Formula & Symmetry & System & experiment & Method & Remark & Result \\
\hline
W-Re compound W2Re & - & (001) slab, ~13 Å slab cut parallel to {110} of the cubic parent structure, with V occupying the outermost W sites & - & WC & - & density of states at the Fermi energy 0.835 states/eV per atom \\
indium phosphide (InP) & P4/nmm, no. 129 & 2D sheet, 4 ML & - & LDA (VWN) & doubtful & density of states at the Fermi energy 0.249 states/eV per atom \\
yttrium aluminum silicide (YAl2Si2) & P-3m1, no. 164 & (11-20) surface plane, slab thickness = 4.2 Å & - & WC & doubtful & density of states at the Fermi energy 0.410 states/eV per atom \\
AlBP2 (010) surface & Cm, no. 8 & slab thickness = 5.0 Å & - & DFT (r2SCAN) & - & density of states at the Fermi energy 0.239 states/eV per atom \\
fcc Ni & - & - & ordered moment = 0.6 μB (for Ni, reduced to saturation at 0 K) & DFT (r2SCAN) & - & density of states at the Fermi energy 1.183 states/eV per atom; Fermi velocity averaged over the Fermi surface 3.720 10⁵ m/s; spin polarization ratio near the Fermi energy -76.61 %; largest single-site spin moment (m_max) 0.783 μ_B \\
barium silicide (BaSi) & Cmcm, no. 63 & - & - & DFT-PBE & - & density of states at the Fermi energy 0.349 states/eV per atom \\
BaSnGe2 & Cmcm & - & - & revPBE+D3(BJ) & doubtful & density of states at the Fermi energy 0.339 states/eV per atom \\
titanium tungsten oxide (TiWO4) & P-421m, no. 113 & (001) surface plane, slab thickness = 11.6 Å & - & DFT (r2SCAN) & - & density of states at the Fermi energy 0.466 states/eV per atom \\